| compound | space group | system | functional | remark | result | measured |
|---|---|---|---|---|---|---|
| cubic intermetallic V3Mo5 | #229 | - | r²SCAN+SOC | - | density of states within about 0.2 eV of the Fermi energy 0.519 states/eV per atom | - |
| K2PtAs2 | Cmcm | on the lattice of K2PtP2 | DFT-HSE06 | - | computed smallest valence-to-conduction band gap at the same k-point 1.092 eV | - |
| trigonal TlHgRhI6 (thallium mercury rhodium iodide) | #149 | - | DFT-r2SCAN | - | ΔHf -0.5 eV/atom | - |
| orthorhombic InGaAl3Sb5 (indium gallium aluminum antimonide) | #44 | - | DFT-PBEsol | - | computed band gap 0.6 eV | - |
| tetragonal CsNaCdTe2 (cesium sodium cadmium telluride) | #119 | - | DSH | - | computed band gap 2.3 eV | - |
| RuPt | P4/nmm | - | MS-PBEl | - | ΔHf 0.0 eV/atom | - |
| Ge5Sn | P21 | - | PET-OMat-S (machine-learned potential) | - | V/N 23 Å3/atom | - |
| hexagonal Mg2LaHgP3 (magnesium lanthanum mercury phosphide) | #194 | - | PET-MAD-S 1.6 (machine-learned potential) | - | elastic stiffness c44 22.17 GPa; Hill-averaged Poisson ratio 0.270; isotropic aggregate VP 4.655 km/s; transverse sound velocity vt of the polycrystalline aggregate 2.612 km/s; Debye temperature (elastic) 299.5 K | - |
| orthorhombic MnReGa2Si2 (manganese rhenium gallium silicide) | #74 | - | DFT-PBEsol | - | V/N 13 Å3/atom | - |
| orthorhombic intermetallic Ru4PtNi | #65 | - | DFT-r2SCAN | - | V/N 13 Å3/atom | - |
| tetragonal intermetallic RuNiCu | #99 | - | PBEsol+DMFT | - | computed band gap 0.0 eV | - |
| trigonal SnPtS4 (tin platinum sulfide) | #164 | - | HSE06+D3(BJ) | - | computed smallest valence-to-conduction band gap at the same k-point 2.282 eV | - |
| MoSbBi | I4/mmm | - | DFT (LDA) | - | density of states within about 0.2 eV of the Fermi energy 0.575 states/eV per atom | - |
| CuInSiS4 | I-4 | - | DFT-HSE06 | - | computed smallest valence-to-conduction band gap at the same k-point 2.928 eV; reciprocal of the direction-averaged inverse hole effective mass 0.900 mₑ | - |
| YSc2AlN4 | Cmmm | - | DFT-PBEsol | - | G_VRH 136.0 GPa; Hill-averaged Young's modulus 334.0 GPa; Hill-averaged Poisson ratio 0.228; isotropic aggregate VP 8.933 km/s; transverse sound velocity vt of the polycrystalline aggregate 5.300 km/s; Debye temperature (elastic) 780.4 K | - |
| hexagonal SrSiTeO6 | #188 | - | mBEEF | - | electron effective mass 0.59 mₑ | - |
| hexagonal intermetallic YAu2Zn3 | #191 | in the YNi2Zn3 lattice | HISS | - | computed band gap 0.0 eV | - |
| cubic intermetallic IrGa2 | #225 | - | revTPSS | - | V/N 17 Å3/atom | IrGa2 (Cmcm): volume 15.32 Å³/atom (diffraction) |
| tetragonal intermetallic LaRuIrGa2 | #119 | - | BLYP | - | density of states within about 0.2 eV of the Fermi energy 0.402 states/eV per atom | - |
| tetragonal CaAuCuGe2 (calcium gold copper germanide) | #119 | - | SevenNet-0 (machine-learned potential) | without LO-TO splitting | maximum zone-center phonon frequency (no LO-TO splitting) 206 cm⁻¹ | - |
| Ru2TiCN2 | I4/mmm | - | DFT-PBEsol | - | lowest q = 0 optical phonon frequency ν_opt (minus sign if imaginary) -173.8 cm⁻¹ | - |
| rhombohedral CoCr2SnO6 (cobalt chromium tin oxide) | #146 | - | DFT-PBEsol | - | computed band gap 0.2 eV | - |
| tetragonal Ag4Au2TaNbS8 | #115 | -1% biaxial strain parallel to (001) | SevenNet-0+D3(BJ) (machine-learned potential) | without LO-TO splitting | maximum zone-center phonon frequency (no LO-TO splitting) 360 cm⁻¹ | - |
| orthorhombic CuSbTe | #31 | - | DFT-PBEsol | - | isotropic aggregate VP 3.674 km/s; transverse sound velocity vt of the polycrystalline aggregate 1.734 km/s; Debye temperature (elastic) 203.7 K | - |
| tetragonal LaInSc2Te2 (lanthanum indium scandium telluride) | #99 | - | vdW-DF2 | - | density of states within about 0.4 eV of the Fermi energy 1.157 states/eV per atom | - |
| hexagonal intermetallic ZrAgAl | #187 | - | DFT-HSE06 | - | computed band gap 0.0 eV | - |
| rhombohedral BaCrF6 (barium chromium fluoride) | #148 | - | SevenNet-0 (machine-learned potential) | - | V/N 20 Å3/atom | BaCrF6 (R-3m): volume 13.83 Å³/atom (diffraction) |
| tetragonal TlGa2AlAs4 (thallium gallium aluminum arsenide) | #121 | - | PET-OMAD-S (machine-learned potential) | - | G_VRH 29.66 GPa; Hill-averaged Young's modulus 76.21 GPa; elastic stiffness c11 83.77 GPa; elastic stiffness c12 45.69 GPa; elastic stiffness c13 46.59 GPa; elastic stiffness c33 85.97 GPa | - |
| Li2AuCoO4 | Pm | - | DFT-PBEsol | - | crystal density 6.022 g/cm^3; nearest-neighbor distance averaged over all atoms 1.906 Å; lattice constant a 3.235 Å; unit-cell parameter b 5.545 Å; c lattice constant 5.379 Å; ∠(a, c) of the conventional cell 107.5 degrees | - |
| trigonal MgZrTeO6 | #149 | +2% biaxial strain parallel to (11-20) | DFT-r2SCAN | without LO-TO splitting | maximum zone-center phonon frequency (no LO-TO splitting) 668 cm⁻¹ | - |
| rhombohedral Ga5Al2As4Sb3 | #160 | - | DFT-PBEsol | - | V/N 25 Å3/atom | - |
| cubic perovskite CsHgF3 | #221 | (111) in-plane biaxial strain of -3.6%, no out-of-plane cell relaxation | PBEsol+D3(BJ) | - | electron effective mass 0.33 mₑ | - |